First-principles data

Task: estimate the r²SCAN result for Li2BeTeBr2 (R3m, rhombohedral).
Answer: volume 21.7 Å³ per atom

Task: estimate the r2SCAN+U result for Rb2NiF5 (P4/mmm).
Answer: volume 18.0 Å³ per atom

Q: What does r2SCAN+U give for Ni2(BO3)(BrO3) (R3, rhombohedral)?
A: The volume is 10.3 Å³ per atom.

Task: estimate the r²SCAN result for Ba2LuPaO6 (R-3, rhombohedral).
Answer: volume 16.4 Å³ per atom

Task: estimate the r²SCAN result for Sr2ZnTl (Fm-3m, cubic).
Answer: volume 31.6 Å³ per atom

Q: What does r²SCAN give for Ru2TiGe (Fm-3m, cubic)?
A: The volume is 13.8 Å³ per atom.

Q: What does r²SCAN give for Ca2SbN3 (C2/m, monoclinic)?
A: The volume is 13.4 Å³ per atom.

Q: What does r²SCAN give for VO2 (Pbcn)?
A: The volume is 9.7 Å³ per atom.
As measured, VO2 (P21/c) has a volume of 9.84 Å³/atom (diffraction).

Q: What does r²SCAN give for InMo3S3 (P6_3/m, hexagonal)?
A: The volume is 20.8 Å³ per atom.

Task: estimate the HSEsol result for BaCu2TiSe4 (Pma2, orthorhombic).
Answer: volume 26.1 Å³ per atom

Task: estimate the r²SCAN result for Th2WN3 (Immm, orthorhombic).
Answer: volume 15.1 Å³ per atom

Q: What does r²SCAN give for Th5Mn2Fe4Si6 (I4mm, tetragonal)?
A: The volume is 18.8 Å³ per atom.

Q: What does r²SCAN give for Fe4PdP (P-3m1, trigonal)?
A: The volume is 12.2 Å³ per atom.

Q: What does GGA-PBE give for CuInP2Se6 (P31c, trigonal)?
A: The volume is 27.8 Å³ per atom.

Task: estimate the r²SCAN result for Ti3P4 (I-43d, cubic).
Answer: volume 14.8 Å³ per atom

Q: What does r²SCAN give for LuCu3S4 (R3m, rhombohedral)?
A: The volume is 18.0 Å³ per atom.